Simulation summary

rock salt BaO in Fm-3m (sheared by +3% between the [001] and [110] axes) was studied in GLLB-SC (remark: doubtful), where its me* equals 0.52 mₑ. Measurements on unstrained BaO (phase not stated) find an electron mass of 0.86 m_e (500 to 700 K, polaron, Hall mobility).
Within DFT-LDA, Rh2 Sn1 U2 in P4/mbm (+4.5% equibiaxial strain in (001)) (remark: doubtful: the average over energy may be far from the value at the Fermi level itself, and can even change the other way) is found to have a mean density of states in a window of roughly ±0.2 eV centred on EF of 2.273 states/eV per atom.
Within GGA-PBEsol, Fe1 Ge2 Sc2 Zn4 in I4/mmm is found to have a mean density of states in a window of roughly ±0.2 eV centred on EF of 0.444 states/eV per atom, a spin polarization P close to the Fermi level of -22.00 %, a G_VRH of 49.68 GPa, a Young's modulus (Voigt–Reuss–Hill average) of 127.1 GPa, a C11 of 153.9 GPa and a C12 of 60.15 GPa.
O6 Sc1 Ta1 Zr1 in P4_2nm (sheared by +0.75% between the [001] and [110] axes) was studied in r2SCAN meta-GGA, where its mean nearest-neighbour (NN) spacing equals 2.018 Å, its distance from scandium to the closest atom in its first coordination shell equals 2.104 Å and its maximum first-shell bond length around scandium equals 2.136 Å.
A nanosheet of Hf4 Se3 Te5 (strained +1.5% along both in-plane axes) was studied in rev-vdW-DF2 (remark: doubtful), where its EA equals 4.91 eV.
C4 S6 in P2_1/c was studied in rVV10, where its V/N equals 19.1 Å³/atom. Measurements on it find a volume of 19.62 Å³/atom (293 K, diffraction).
Co3 Cu5 in P4/mmm was studied in PBEsol+DMFT, where its maximum PM-phase persistent d-shell moment equals 1.132 Bohr magnetons, its largest equal-time local magnetic moment of any d shell equals 1.667 Bohr magnetons and its quasiparticle mass enhancement equals 3.316.
Within r2SCAN meta-GGA, Pb6 S5 Se1 in C2/m is found to have a V/N of 27.1 Å³/atom.
Hf4TiMo in Amm2 (at 2 GPa) was studied in GGA-PBEsol, where its mean density of states in a window of roughly ±0.2 eV centred on EF equals 1.248 states/eV per atom.
CTe2 in P42/mnm was studied in HSE06+D3, where its calculated minimum direct band gap equals 2.357 eV and its harmonic mean of the directional hole effective masses equals 0.658 mₑ.
TiIr2 in Fd-3m was studied in OFR2, where its V/N equals 15.6 Å³/atom.
Within DFT-LDA, Au1 Cd1 Sb1 in P6_3mc (same cell size and shape as MgAuSb) is found to have a mean density of states in a window of roughly ±0.2 eV centred on EF of 0.340 states/eV per atom.